DFT results

crystal; symmetry; method; remark; result; measured
(H3O)BePO4; Pna21; HSE06; -; "theoretical lowest direct bandgap 7.51 eV; theoretical band gap with SOC 7.51 eV"; -
Tl2S5; P212121; HSE06; -; "theoretical lowest direct bandgap 2.55 eV; theoretical band gap with SOC 2.29 eV; theoretical minimum vertical band gap in the presence of SOC 2.38 eV"; Tl2S5 (phase not stated): band gap 1.5 eV
KAsSeO6; P312; HSE06; -; "theoretical lowest direct bandgap 5.05 eV; theoretical band gap with SOC 4.84 eV"; -
K5I4Cl; Immm; r²SCAN+rVV10; -; "theoretical lowest direct bandgap 4.50 eV; theoretical band gap with SOC 4.22 eV"; -
Cl2 Cs2 F4 Ti1; C2/m, No. 12; HSE06; -; "theoretical lowest direct bandgap 4.88 eV; theoretical band gap with SOC 4.84 eV"; -
O2 Sn1 Sr1; Pmmn, No. 59; HSE06; -; "theoretical lowest direct bandgap 1.89 eV; theoretical band gap with SOC 1.79 eV; theoretical minimum vertical band gap in the presence of SOC 1.89 eV"; -
Ag1 Cr1 Rb2 Se4; Fddd, No. 70; HSE06; -; theoretical lowest direct bandgap 0.75 eV; -
Ba2GdCu5S6; C2/m; HSE06; -; theoretical lowest direct bandgap 2.05 eV; -
Cu3 F8 Ru1; C2, No. 5; HSE06; -; theoretical lowest direct bandgap 0.09 eV; -
Br7 S1 Ti3; P3m1, No. 156; HSE06; -; theoretical lowest direct bandgap 2.15 eV; -
Li3 Pa4 S12 Tl1; Im-3, No. 204; r2SCAN; -; "theoretical lowest direct bandgap 2.00 eV; theoretical band gap with SOC 1.71 eV"; -
H4 Mn1 N2 O4 S1; Pccn, No. 56; HSE06; -; theoretical lowest direct bandgap 5.37 eV; -
C12H18; P-1, No. 2; r²SCAN+rVV10; -; theoretical lowest direct bandgap 4.33 eV; -
BiTaO4; C2/c; HSE06; -; "theoretical lowest direct bandgap 3.85 eV; theoretical band gap with SOC 3.10 eV; theoretical minimum vertical band gap in the presence of SOC 3.34 eV"; "BiTaO4 (P-1): band gap 2.77 eV (powder, UV-visible diffuse reflectance); BiTaO4 (phase not stated): band gap 2.7 eV"
high-pressure clinoenstatite (MgSiO3); C2/c; HSE06; -; "theoretical lowest direct bandgap 6.78 eV; theoretical band gap with SOC 6.64 eV"; MgSiO3 (enstatite, Pbca): band gap 8.8 eV (300 K, normal-incidence specular reflectance)
F5 Mn4 O3; Imm2, No. 44; HSE06; -; theoretical lowest direct bandgap 0.65 eV; -
Cs4 O3 Zn1; P2_1/c, No. 14; HSE06; -; "theoretical lowest direct bandgap 3.36 eV; theoretical band gap with SOC 3.24 eV"; -
baddeleyite-type TaON; -; HSE06; -; "theoretical lowest direct bandgap 3.38 eV; theoretical band gap with SOC 3.14 eV; theoretical minimum vertical band gap in the presence of SOC 3.34 eV"; smallest direct gap 2.67 eV (powder, optical), band gap 2.5 eV (approximate value)
BaCrO3; C2221; HSE06; -; theoretical lowest direct bandgap 1.99 eV; -
H4 Li2 O6 Te1; C2/c, No. 15; r²SCAN+rVV10; -; "theoretical lowest direct bandgap 3.94 eV; theoretical band gap with SOC 3.87 eV"; -
Se5 Sr2 Te1; P2_12_12, No. 18; HSE06; -; "theoretical lowest direct bandgap 0.57 eV; theoretical band gap with SOC 0.29 eV; theoretical minimum vertical band gap in the presence of SOC 0.51 eV"; -
Na3 Sb1 Te6 Tm2; C2/m, No. 12; HSE06; 4f levels left out; "theoretical lowest direct bandgap 2.43 eV; theoretical band gap with SOC 2.19 eV; theoretical minimum vertical band gap in the presence of SOC 2.26 eV"; -
ThHTeBr; R3m; HSE06; -; "theoretical lowest direct bandgap 2.80 eV; theoretical band gap with SOC 2.31 eV; theoretical minimum vertical band gap in the presence of SOC 2.57 eV"; -
Cs2 Mn1 S2; Ibam, No. 72; HSE06; -; theoretical lowest direct bandgap 3.75 eV; -